{"formula": "AlHfF7", "sg": "P21", "xc": "r2SCAN, from the elastic constants", "longitudinal sound speed of a polycrystal [km/s]": 5.89, "shear sound speed of a polycrystal [km/s]": 3.65, "Debye temperature from the elastic constants [K]": 517}
{"formula": "KCl", "xc": "hybrid DFT (HSE06)", "formation energy [eV/atom]": -2.1, "observed": "formation enthalpy = -435.9 kJ/mol (sylvite, 298 K)"}
{"formula": "RbAu", "sg": "Cmcm", "case": "wavelength: 633, thickness: 10", "xc": "DFT (PBEsol)", "share of sunlight that a flat surface absorbs [%]": 68, "transmittance of daylight through a film 10 nm thick [%]": 50, "width of the hyperbolic range of photon energy [eV]": 0.20, "contrast of the reflectance between polarisations at 633 nm [points]": 30}
{"formula": "TlLi3Cl6", "sg": "C2/m, #12", "xc": "r2SCAN+rVV10", "density [g/cm³]": 3.43, "energy above competing phases [meV/atom]": 24, "cohesive energy [eV/atom]": 3.14}
{"formula": "CdOsCaH6", "sg": "F-43m, #216", "xc": "r2SCAN+D3", "formation energy [eV/atom]": -0.4}
{"formula": "NbTe2", "sg": "P6_3/mmc, #194", "xc": "DFT (r2SCAN)", "volume [Å³/atom]": 29, "observed": "NbTe2 (C2/m): volume = 26.20 Å³/atom (diffraction)"}
{"formula": "MoWTiC3", "sg": "R3m, #160", "xc": "DFT (PBEsol)", "phonon-limited resistivity at 300 K along the best direction [μΩ cm]": 26.74, "ratio of the highest to the lowest resistivity by direction": 3.07, "resistivity at 300 K of a square wire 8 nm wide [μΩ cm]": 67.9}
{"formula": "Se3Br2", "sg": "C2, #5", "xc": "r2SCAN+rVV10", "field gradient Vzz at Br [10²¹ V/m²]": 73.39, "asymmetry η of the gradient at Br": 0.22, "quadrupole resonance frequency of ⁷⁹Br [MHz]": 276.0, "quadrupole coupling of ⁷⁹Br [MHz]": 547.8}
{"formula": "FeBiS", "sg": "P2_1/c, #14", "xc": "hybrid DFT (HSE06)", "calculated band gap [eV]": 0.0}
{"formula": "RhZrSi", "sg": "P-62m, #189", "xc": "DFT (r2SCAN)", "magnetic moment [μB/atom]": 0.0}
{"formula": "ScNi2B2C", "sg": "I4/mmm", "xc": "phonons alone in PBEsol, at 300 K", "mean free path of electrons at 300 K [nm]": 2.7}
{"formula": "β-Cu4BaS3", "xc": "hybrid DFT (HSE06)", "calculated least direct gap [eV]": 1.91}
{"formula": "ZnMg3Te4", "sg": "I-42m, #121", "xc": "DFT (r2SCAN)", "magnetic moment [μB/atom]": 0.0}
{"formula": "2H-NbLiS2", "xc": "r2SCAN+D4", "electron effective mass [m_e]": 0.62}
{"formula": "rock-salt DyAs", "xc": "DFT (r2SCAN)", "volume [Å³/atom]": 24, "observed": "volume = 24.14 Å³/atom (diffraction)"}
{"formula": "BiTlMgH", "sg": "P4/nmm, #129", "xc": "isotropic Eliashberg theory in PBEsol", "superconducting temperature by isotropic Eliashberg theory [K]": 3.0}
{"formula": "Li11N2S2", "sg": "R-3m, #166", "xc": "DFT (r2SCAN)", "density [g/cm³]": 1.36, "cohesive energy [eV/atom]": 2.94, "states at Fermi level [per eV per atom]": 0.058}
{"formula": "Be3Th2Ge", "sg": "P-6m2, #187", "xc": "DFT (r2SCAN)", "density [g/cm³]": 8.25, "energy above competing phases [meV/atom]": 116, "cohesive energy [eV/atom]": 4.83, "states at Fermi level [per eV per atom]": 0.81}
{"formula": "ZnBa2Se3", "sg": "Pnma, #62", "xc": "Pollmann-Büttner model on r2SCAN, with the ions' screening", "binding energy of the direct exciton with the ions' screening [eV]": 0.0422, "radius of the direct exciton with the ions' screening [Å]": 15.0}
{"formula": "AlTiOs2", "sg": "Fm-3m, #225", "xc": "phonons alone in r2SCAN, at 300 K", "mean free path of electrons at 300 K in r2SCAN [nm]": 6.3}
{"formula": "SrIr2Si2", "sg": "I4/mmm", "xc": "r2SCAN+rVV10", "share of sunlight that a flat surface absorbs [%]": 51, "ratio of the second-greatest to the greatest of the three principal plasma energies": 0.75, "mean absorption of a small sphere in water from 400 to 700 nm [μm² per μm³]": 17.8}
{"formula": "Li3SbBr6", "sg": "C2/m", "xc": "r2SCAN+rVV10", "density [g/cm³]": 3.99, "cohesive energy [eV/atom]": 2.93}
{"formula": "Ca3Ga2As4", "sg": "C2/c", "xc": "r2SCAN+rVV10", "hole mass in the heaviest direction [mₑ]": 0.51, "holes' distance to the next band at their edge [eV]": 0.58, "electrons' least distance to the next band, among the states near their edge [eV]": 0.12, "holes' least distance to the next band, among the states near their edge [eV]": 0.52, "distance from the electrons' edge to the other spin's [eV]": 0.00, "distance from the holes' edge to the other spin's [eV]": 0.00}
{"formula": "PtMg2", "sg": "I4/mcm, #140", "xc": "DFT (PBEsol)", "density [g/cm³]": 7.25, "states at Fermi level [per eV per atom]": 0.26}